First-principles data

optB88-vdW run on TaCr₂ (Fd-3m), +2.25% (111) biaxial strain finished: lowest optical phonon at the zone centre (negative if imaginary) = 138.1 cm⁻¹
r²SCAN run on Zn₃Al (C2/m), -2% (010) biaxial strain finished: lowest optical phonon at the zone centre (negative if imaginary) = 85.58 cm⁻¹
rev-vdW-DF2 run on C38-type manganese aluminum germanide, +2% (110) biaxial strain finished: density of states within about 0.2 eV of the Fermi level = 0.598 states/eV per atom, spin polarisation near the Fermi level = -22.00 %, largest spin moment on one atom = 1.979 μB, energy relative to the unstrained cell = 9.265 meV/atom, mean in-plane stress, positive in tension = 4.839 GPa [measured: unstrained MnAlGe (P4/nmm): ordered moment 1.4 μB (powder, for Mn, neutron diffraction)]
rev-vdW-DF2 run on Lu₆TeS₁₂ (R-3) finished: calculated band gap = 0.00 eV
GGA-PBEsol run on Hf2TiVN (P4/mmm) finished: density = 10.08 g/cm³, mean distance to the nearest neighbour = 2.275 Å, lattice constant a = 4.396 Å, lattice constant c = 4.006 Å, mean distance from the V site to its 12 nearest neighbours = 3.019 Å
GGA-PBEsol run on ZrTiCo₂Si₂ (Imma) finished: formation energy = -0.85 eV per atom
HSE run on In2GaAlP4 (Cm), -2.4% biaxial strain in the (100) plane finished: calculated smallest direct gap = 2.001 eV
HSE run on BaPt2Zn2 (I4/mmm) finished: volume = 21.2 Å³ per atom